* monoclinic Au3La2Pd2 (No. 12), +1.5% biaxial strain in the (010) plane: PET-OMAD-S (machine-learned potential) volume 21.4 A^3/atom
* orthorhombic B2In2N3P (No. 44): r2SCAN volume 12.8 A^3/atom
* perovskite KO3Ta: MACE-MPA-0 (machine-learned potential) volume 13.1 A^3/atom [experimental value: volume = 12.69 Å³/atom (298 K, diffraction)]
* wurtzite InSb (No. 186), +2.4% uniaxial strain along [0001]: LDA volume 33.6 A^3/atom [experimental value: unstrained InSb (F-43m): volume = 34.12 Å³/atom (diffraction)]
* monoclinic Cl2NbO (No. 12): r²SCAN+rVV10 volume 19.9 A^3/atom
* tetragonal Ba4Mg3Zn (No. 123), +2.4% biaxial strain in the (001) plane: HSE06 volume 41.6 A^3/atom
* rhombohedral CoO3Pd (No. 148): PBEsol volume 9.7 A^3/atom
* BaSrMg2In6 (C222), -3% biaxial strain in the (001) plane: PET-OMat-S (machine-learned potential) volume 28.6 A^3/atom
* triclinic C6H4ClNO2 (No. 1): r²SCAN+D3(BJ) volume 10.8 A^3/atom [experimental value: volume = 11.08 Å³/atom (90 K, diffraction)]
* monoclinic Ni3Sb4 (No. 12), at 2.5 GPa: PBEsol volume 17.8 A^3/atom
* monoclinic La4PPtS2 (No. 10): PBEsol volume 25.7 A^3/atom
* orthorhombic MoSi8W3 (No. 65): r2SCAN volume 13.4 A^3/atom
* MgHfSi2O7 (C2): r2SCAN volume 11.4 A^3/atom
* Zr3Ta4C7 (R3m): r2SCAN volume 11.9 A^3/atom
* cubic BaCoH6Na (No. 216): HSE06 volume 12.0 A^3/atom
* cubic NV4 (No. 221): LDA volume 11.4 A^3/atom
* AuAlSiSe4 (I-4): MS2 volume 23.8 A^3/atom
* ScPt5As (P4/mmm): PBEsol volume 15.9 A^3/atom
* tetragonal CoCuRuTi3 (No. 139), +1.5% biaxial strain in the (001) plane: r2SCAN volume 14.3 A^3/atom
* tetragonal AlNi2V (No. 123), +1% biaxial strain in the (001) plane: HISS volume 11.6 A^3/atom
* tetragonal Cu6IrNi (No. 123): PET-OMat-S (machine-learned potential) volume 12.1 A^3/atom
* tetragonal In3Rh (No. 136): r2SCAN volume 22.3 A^3/atom
* ZrNi2Si2 (I4/mmm), +1% biaxial strain in the (001) plane: PBEsol volume 13.5 A^3/atom [experimental value: unstrained ZrNi2Si2 (I4/mmm): volume = 13.61 Å³/atom (diffraction)]
* monoclinic Fe2La4OsRhSi8 (No. 8): optPBE-vdW volume 19.0 A^3/atom